[hybrid DFT (HSE06)] carlfriesite (CaO8Te3): average volume per atom = 13.6 Å^3/atom; vs expt.: volume = 13.37 Å³/atom (diffraction)
[r2SCANh] O16PtZn15 (No. 8), spin-restricted: average volume per atom = 11.8 Å^3/atom
[DFT (r2SCAN)] GaLiN2Sr (No. 12): average volume per atom = 13.0 Å^3/atom; vs expt.: volume = 13.00 Å³/atom (diffraction)
[DFT (r2SCAN)] Hf3MnO32Sr24 (No. 221): average volume per atom = 17.1 Å^3/atom
[DFT (r2SCAN)] CaAlO(BO3) (Ccc2): average volume per atom = 12.9 Å^3/atom; vs expt.: volume = 12.89 Å³/atom (diffraction)
[DFT (r2SCAN)] Au3GaLi (No. 11): average volume per atom = 16.9 Å^3/atom
[r2SCAN+rVV10] InGaSnO5 (P2/m): average volume per atom = 12.7 Å^3/atom
[DFT (r2SCAN)] Lu17PdAl6O36 (P1): average volume per atom = 12.3 Å^3/atom
[DFT (r2SCAN)] B3CoCr (No. 63): average volume per atom = 7.7 Å^3/atom
[DFT (r2SCAN)] B6CoCr9 (No. 87): average volume per atom = 9.1 Å^3/atom
[DFT (r2SCAN)] CsCl-type AuMg: average volume per atom = 17.5 Å^3/atom; vs expt.: volume = 17.31 Å³/atom (diffraction)
[r2SCAN+U] Ca15Cu16MnO32 (No. 139): average volume per atom = 11.6 Å^3/atom
[DFT (r2SCAN)] AlSr2Zn2 (No. 71): average volume per atom = 26.5 Å^3/atom
[DFT (r2SCAN)] Ir2Si3Tm3 (No. 63): average volume per atom = 18.5 Å^3/atom
[DFT (r2SCAN)] rhabdophane-type NdO4P: average volume per atom = 15.5 Å^3/atom; vs expt.: NdO4P (P21/c): volume = 12.14 Å³/atom (diffraction)
[r2SCANh] As4MgSi2Zn (No. 82): average volume per atom = 22.3 Å^3/atom